Simulation summary

[r2SCAN+U+rVV10] Co9FeO20 [P-1]: calculated band-gap energy = 0.65 eV
[r²SCAN] LaIr₂Si₂ [No. 129]: calculated band-gap energy = 0.00 eV [experiment: band gap 0 eV (a metal, no gap)]